Simulation summary

Within PBEsol+U, LaLiO$_4$V (space group P4/nmm, tetragonal) (AFM, alternating (100) planes) is found to have a net magnetic moment μ of 0.00 μB per atom. In the lab, Ni3Al (Pm-3m) shows a saturation moment per atom of 0.0563 μB (magnetization measurement). trinickel aluminide (Ni$_3$Al) (space group P-6m2, hexagonal) was studied in LAK, where its net magnetic moment μ equals 0.43 μB per atom. Experiment gives Fe3Sn (P63/mmc) a saturation moment per atom of 1.7 μB (single crystal, 2 K, SQUID magnetometry). Fe$_3$Sn (space group P6$_3$/mmc, hexagonal) (ferromagnetic) was studied in LDA, where its net magnetic moment μ equals 1.63 μB per atom. Within PBEsol, F$_5$Mo$_2$ (space group C2/c, monoclinic) (in the Cr$_2$F$_5$ lattice) is found to have a net magnetic moment μ of 1.00 μB per atom. Within PBE, Ruddlesden-Popper CoLa$_2$O$_4$ (space group I4/mmm, tetragonal) (AFM, alternating (001) planes) is found to have a net magnetic moment μ of 0.00 μB per atom. Ba2Mn3As2O2 (space group I4/mmm) (on the lattice of Ba2Zn3As2O2) was studied in r2SCAN, where its net magnetic moment μ equals 1.35 μB per atom. MnFePtNi (space group P4mm) was studied in PBEsol, where its net magnetic moment μ equals 1.81 μB per atom. CoRb$_2$Se$_2$ (space group Ibam, orthorhombic) (in the Cs$_2$CoSe$_2$ lattice) was studied in PBE, where its net magnetic moment μ equals 0.60 μB per atom.